Within MACE-MPA-0 (machine-learned potential), LaYPdCu (space group Amm2) (remark: without LO-TO splitting) is found to have a highest-frequency Γ mode without LO–TO splitting of 133 1/cm. Within DFT-r2SCAN, Na2PdS2 (space group Cmc21) (remark: without LO-TO splitting) is found to have a highest-frequency Γ mode without LO–TO splitting of 330 1/cm. Within HISS, rocksalt CdO (+1.2% biaxial strain in the (001) plane) (remark: without LO-TO splitting) is found to have a highest-frequency Γ mode without LO–TO splitting of 296 1/cm. When unstrained CdO (rocksalt, Fm-3m) is measured, the highest zone-centre phonon is 262 cm⁻¹ (infrared measurements). Al2PSb (space group Pmc21) (at 6 GPa) was studied in DFT-r2SCAN (remark: without LO-TO splitting), where its highest-frequency Γ mode without LO–TO splitting equals 469 1/cm. rhombohedral TaSrN₂ (space group R3̄m, rhombohedral) (on the lattice of CaTaN2) was studied in PET-OMat-S (machine-learned potential) (remark: without LO-TO splitting), where its highest-frequency Γ mode without LO–TO splitting equals 636 1/cm. Within SevenNet-l3i5+D3(BJ) (machine-learned potential), trigonal Zn₆S₃Se₂Te (space group P3m1, trigonal) (+1.5% biaxial strain in the (0001) plane) (remark: without LO-TO splitting) is found to have a highest-frequency Γ mode without LO–TO splitting of 311 1/cm. Within r²SCAN+rVV10, Sn2S3 (space group C2/m) (remark: without LO-TO splitting) is found to have a highest-frequency Γ mode without LO–TO splitting of 298 1/cm. Within r²SCAN+D3(BJ), orthorhombic MgLi₂I₄ (space group Cmmm, orthorhombic) (remark: without LO-TO splitting) is found to have a highest-frequency Γ mode without LO–TO splitting of 300 1/cm. trigonal NbSTe (space group P3m1, trigonal) (on the lattice of VSTe) was studied in rVV10 (remark: without LO-TO splitting), where its highest-frequency Γ mode without LO–TO splitting equals 334 1/cm. SrRuTeO6 (space group P312) was studied in DFT-PBEsol (remark: without LO-TO splitting), where its highest-frequency Γ mode without LO–TO splitting equals 659 1/cm. Within DFT-r2SCAN, MoSi (space group P213) (remark: without LO-TO splitting) is found to have a highest-frequency Γ mode without LO–TO splitting of 436 1/cm. rhombohedral CdSrAsI (space group R3̄m, rhombohedral) (+2% biaxial strain in the (0001) plane, other dimensions held) was studied in HSE06+D3(BJ) (remark: without LO-TO splitting), where its highest-frequency Γ mode without LO–TO splitting equals 185 1/cm.